Computed values

Crystal & Symmetry & Case & Method & Remark & Calculated band gap [eV] & measured \\
\hline
ClNTi2 & P-3m1 & (10-10) facet, t_film = 5.3 Å & PBE & - & 0.00 & - \\
Cl12CsK3La2Li2 & P-4m2 & - & HSE06@PBE & doubtful: the result may have an error that comes from the set-up or the analysis & 8.18 & - \\
CdO2Zn & P-4m2 & - & HSE06 & - & 1.41 & - \\
Pt6SiGe3 & C2/m & - & r²SCAN & - & 0.00 & - \\
HfTaRu2O8 & C2/m & - & HSE06 & - & 0.00 & - \\
Se7TeW4 & - & atomically thin sheet & HSE06@PBE & - & 1.99 & - \\
GeHf2O8Sn & Immm & - & BLYP & - & 1.95 & - \\
BP & - & atomically thin sheet & HSE06@PBE & - & 1.35 & - \\
Al2InP3 & P3m1 & (11-20) facet, t_film = 6.0 Å & PBE0@PBE & - & 2.01 & - \\
cubic Br3CsPb & Pm-3m & - & HSE06@PBE & - & 2.16 & - \\
BN & - & atomically thin sheet & r²SCAN & - & 5.24 & - \\
MgO4Zn3 & Amm2 & - & AM05 & - & 1.48 & MgO4Zn3 (alloy, P63mc): band gap 3.83 eV (film, optical absorption) \\